Computed values

DFT (r2SCAN) gives rhombohedral Ba4ZrO6 [R-3c] a density of 6.05 g/cm³, a formation energy with respect to competing phases of 53 meV atom⁻¹ and a cohesive energy per atom of 5.90 eV per atom.
hybrid DFT (HSE06) predicts that monoclinic Mg3ZnO4 [Cm] has a formation enthalpy of -2.42 eV per atom.
hybrid DFT (HSE06) gives rhombohedral NaSmS2 [R-3m] (remark: 4f levels left out) a computed energy gap of 3.11 eV.
r²SCAN+rVV10 with independent particles and HSE06's gap, at long wavelengths gives orthorhombic Cs2LiNbTe4 [Fddd] a long-wavelength birefringence in the independent-particle approximation of 0.104 and a long-wavelength refractive index (IPA) of 2.41.
DFT (r2SCAN) predicts that the (221) face of monoclinic Rb2Zn3O4 [C2/c] has a surface formation energy of 0.56 J m⁻².
Boltzmann equation in r²SCAN+rVV10, with Mg's mass set to 112.4 gives zinc-blende MgSe [F-43m] (temperature: 300, mass of: Mg, mass: 112.4) a directionally averaged κL at 300 K from the r2SCAN phonon BTE with one element's mass altered of 13.80 W/mK, a lattice thermal conductivity along the most conductive direction at 300 K (BTE, r2SCAN, atomic mass of one element changed) of 13.80 W/mK, a r2SCAN BTE phonon thermal conductivity κph in the direction of poorest heat conduction at 300 K, with one element assigned a different mass of 13.80 W/mK, a r2SCAN-BTE phonon thermal conductivity anisotropy factor (highest/lowest direction) at 300 K after changing the atomic mass of one element of 1.00, an orientationally averaged lattice thermal conductivity κl at 300 K with monoisotopic elements and mass substitution on one species (Peierls–Boltzmann equation, r2SCAN) of 14.70 W/mK and a r²SCAN BTE mode-averaged phonon linewidth normalized by frequency at 300 K with mass substitution on one element of 1.30 %.
r²SCAN+U gives GeV3O9 [P4/ncc] (remark: without LO-TO splitting) a top zone-centre optical mode of 1069 cm^-1.
DFT (r2SCAN) gives AuCu3-type ThIn3 a formation enthalpy of -0.46 eV per atom.
DFT (r2SCAN) gives monoclinic Ga2Te5 [C2/m] a computed Kane parameter Ep for the transition across the lowest direct bandgap of 0.12 eV.
DD-RSH-CAM with spin-orbit coupling predicts that tetragonal Ba2OTe [P4/nmm] has a computed energy gap of 2.83 eV. In experiments on it, the optical gap is 2.93 eV (for light polarised perpendicular to c, at an unstated temperature, by optical absorption, on a thin flake of a single crystal).
r²SCAN+D4 predicts that wurtzite GaN has a formation enthalpy of -0.70 eV per atom. As measured, it has a formation enthalpy of -37.7 kcal/mol (standard heat of formation extracted from N2 equilibrium pressure curve, equilibrium N2 pressure).
r²SCAN+U gives rhombohedral La2MgMnO6 [R-3] (gap: HSE06, wavelength: 193, thickness: 500) a computed Kane parameter Ep for the transition across the lowest direct bandgap of 0.00 eV.
DFT (r2SCAN) predicts that the (012) surface of Pd4InGe [Pnma] has a surface formation energy of 1.27 J m⁻².
hybrid DFT (HSE06) gives rhombohedral CuAlS2 [R-3m] a formation enthalpy of -0.88 eV per atom.
DFT (r2SCAN) gives Mg3ZnS4 [Pmn21] a mean atomic volume of 21.9 Å³ per atom.
vdW-DF-cx predicts that Pt2In3 [P-3m1] has a mean atomic volume of 19.9 Å³ per atom.
DFT (r2SCAN) gives cubic UMn [Fd-3m] a fraction of the positive contribution to thermal expansion canceled by modes with negative Grüneisen parameters at 300 K (r2SCAN) of 0.00 % and an orientationally averaged coefficient of linear thermal expansion αL at 300 K from fully quasiharmonic r²SCAN calculations of 15.9 ppm/°C.
DFT (r2SCAN) predicts that monoclinic LuTiTaO6 [P21/c] has a shear modulus of elasticity of 79 GPa and a Young modulus of 205 GPa.
rev-vdW-DF2 predicts that baddeleyite-type NbON [P21/c] has a density of 6.34 g/cm³ and a formation energy with respect to competing phases of -47 meV atom⁻¹.
r²SCAN, from the Fermi surface gives tetragonal MoPt [P4/mmm] a mean plasma frequency of 4.37 eV.
r²SCAN+rVV10 gives Sr2BiScO6 [P21/c] a computed energy gap of 2.72 eV.
r²SCAN+rVV10 gives monoclinic ZrTe3 [P21/m] a net magnetic moment μ of 0.00 μ_B/atom.
DFT (r2SCAN) predicts that rhombohedral Zn3Al2S6 [R3] has a density of 3.22 g/cm³, a formation energy with respect to competing phases of 25 meV atom⁻¹ and a cohesive energy per atom of 3.76 eV per atom.
hybrid DFT (HSE06) gives monoclinic CeTeO5 [C2/c] a net magnetic moment μ of 0.00 μ_B/atom.